Crystal  Symmetry  System  Functional  Remark  Result  measured
Sn5C3  P-43m  -  DFT (r2SCAN)  -  mean density of states in a window of roughly ±0.2 eV centred on EF 0.218 states/eV per atom  -
ordered Hf₀.₅Zr₀.₅O₂  P4̄m2  (001) plane strained biaxially by +2.4%  MACE-MPA-0 (machine-learned potential)  -  atomic volume 12 Å^3/atom  -
ordered Zr₀.₅Ti₀.₅SbBr  -  nanosheet, at the lattice parameters of ZrTiAs₂Br₂  DFT-PBEsol  doubtful  mean density of states in a window of roughly ±0.2 eV centred on EF 0.550 states/eV per atom  -
Sc2Ni2In  P4/mbm  -  DFT-PBE  -  mean density of states in a window of roughly ±0.2 eV centred on EF 0.631 states/eV per atom  -
cubic perovskite BTO  -  -  SevenNet-l3i5 (machine-learned potential)  -  atomic volume 13 Å^3/atom  volume = 12.87 Å³/atom (diffraction)
Na3Fe2O4  Cmcm  -  DFT (r2SCAN)  -  net magnetization 0.1 Bohr magnetons per atom  -
ordered Hf₀.₂₅Ti₀.₇₅O₂  Pm  (001) plane strained biaxially by +2%  GW (G₀W₀@PBE)  -  computed minimum direct band gap 5.007 eV  -
ordered In₀.₅Ga₁.₅O₃  Cm  -  B3LYP  -  computed minimum direct band gap 3.706 eV  In0.5Ga1.5O3 (alloy, monoclinic beta-Ga2O3 type (dominant), C2/m): band gap = 4.55 eV (film)
zinc(II) selenide  -  (001) plane strained biaxially by -2%  RPBE  -  computed minimum direct band gap 1.246 eV  unstrained ZnSe (F-43m): band gap = 2.58 eV (298 K)
Co₆ZrGe₃Si₃  P6̄m2  (0001) plane strained biaxially by -1%  SevenNet-l3i5 (machine-learned potential)  -  atomic volume 12 Å^3/atom  -
4H-silicon carbide  -  at 10 GPa  GW (G₀W₀@PBE)  -  computed bandgap 3.1 eV  SiC (4H, P63mc) at ambient pressure: band gap = 3.2 eV (298 K)
CuAuLi₄Sb₂  R3m  -  DFT-PBEsol  -  lowest zone-center optical phonon frequency (negative if imaginary) 41.07 cm^-1  -
LiSbTe₂  R3̄m  -  vdW-DF-cx  -  mh* (harmonic average over directions) 0.583 m₀  -
bcc cobalt  -  -  LDA (VWN)  -  mean density of states in a window of roughly ±0.2 eV centred on EF 1.579 states/eV per atom; mean Fermi velocity ⟨vF⟩ 2.966 10⁵ m/s; spin polarisation in the vicinity of the Fermi level -80.92 %; maximum site-projected spin moment 1.730 μ_B  Co (Im-3m): ordered moment = 1.7 μB (film, for Co)
AlGa₂As₃  Imm2  -  DFT-PBE  doubtful  static dielectric constant 16  -
Co₃La₂  Cmce  -  DFT-PBEsol  -  lattice constant a 4.692 angstrom; lattice constant b 10.13 angstrom; lattice constant c 7.655 angstrom; calculated density 8.298 g cm⁻³; average nearest-neighbor distance ⟨dNN⟩ 2.576 angstrom; shortest center-to-vertex distance in the La coordination polyhedron 2.885 angstrom  a = 4.853, b = 10.35, c = 7.801 Å (diffraction, on the paper's own axes)
copper(II) sulfate  F4̄3m  -  WC  -  mean density of states in a window of roughly ±0.2 eV centred on EF 0.982 states/eV per atom; spin polarisation in the vicinity of the Fermi level -97.36 %; maximum site-projected spin moment 0.542 μ_B  CuSO4 (Pnma): ordered moment = 1 μB (for Cu, roughly, by neutron diffraction)
MgCe  Pm3̄m  under uniaxial strain of +0.8% in the [001] direction  DFT-PBEsol  doubtful  mean density of states in a window of roughly ±0.2 eV centred on EF 3.871 states/eV per atom  -
ordered Ca₀.₅Sr₀.₅O₂  I422  under uniaxial strain of +1.5% in the [001] direction  CHGNet 0.3.0 (machine-learned potential)  -  atomic volume 13 Å^3/atom  -
selenium  P3₁21  (0001) plane strained biaxially by +3%  PET-OMat-S+D3(BJ) (machine-learned potential)  -  energy relative to the unstrained structure 4.206 meV per atom; avg. in-plane stress (+ = tension) 0.851 GPa  -
VTa₃C₄  Pm3̄m  at the lattice parameters of Hf₃VC₄  DFT-PBEsol  -  average nearest-neighbor distance ⟨dNN⟩ 2.260 angstrom; average distance from the Ta site to its 6 nearest neighbors 2.260 angstrom  -
Be3ZnS2Se2  P3m1  -  DFT (LDA)  -  electron band mass 0.27 m₀  -
ordered Sn₀.₅Ge₀.₅Se₀.₅Te₀.₅  R3m  under uniaxial strain of +2% in the [0001] direction  DFT (LDA)  -  atomic volume 26 Å^3/atom  -
Ru2IrNi  P-6m2  -  DFT-PBEsol  -  computed bandgap 0.0 eV  -
gallium(II) telluride  -  nanosheet, biaxially strained in plane by +1%  r2SCAN+rVV10  -  electron band mass 0.28 m₀  -
ordered KTa₀.₅Nb₀.₅O₃  P4/mmm  -  LAK  doubtful: it includes the strain energy of another functional's geometry  formation energy from the elements -2.9 eV per atom  -
Au₄BeO₆  R3̄m  -  DFT-PBE  -  formation energy from the elements -0.3 eV per atom  -
mackinawite (ferrous sulfide)  P4/nmm  at the lattice parameters of FeSe  r2SCAN+rVV10  doubtful  mean density of states in a window of roughly ±0.2 eV centred on EF 0.456 states/eV per atom; mean Fermi velocity ⟨vF⟩ 3.444 10⁵ m/s; Hill shear modulus 20.59 GPa; Hill-averaged Young's modulus 48.40 GPa; elastic stiffness constant C11 135.2 GPa; elastic stiffness constant C12 77.29 GPa  -
Ge2AlTaO6  P4/mmm  -  MACE-MPA-0 (machine-learned potential)  without LO-TO splitting  highest phonon wavenumber at q = 0 (without LO–TO splitting) 753 cm^-1  -
cubic ZrO2  Fm-3m  -  DFT-PBE  -  lattice constant a 5.102 angstrom; calculated density 6.163 g cm⁻³; average nearest-neighbor distance ⟨dNN⟩ 2.209 angstrom; shortest interatomic distance involving Zr 2.209 angstrom  a = 5.09 Å (fluorite, 298 K), density = 5.89 g/cm³ (cubic, single crystal, synthetic gem cubic zirconia)
In4AlN5  C2/m  +1% biaxial strain in the (001) plane  DFT-PBEsol  -  energy relative to the unstrained structure 2.365 meV per atom; avg. in-plane stress (+ = tension) 3.341 GPa  -
Pt2ZnAg  P4/mmm  -3% biaxial strain in the (001) plane  DFT-PBEsol  -  computed bandgap 0.0 eV  -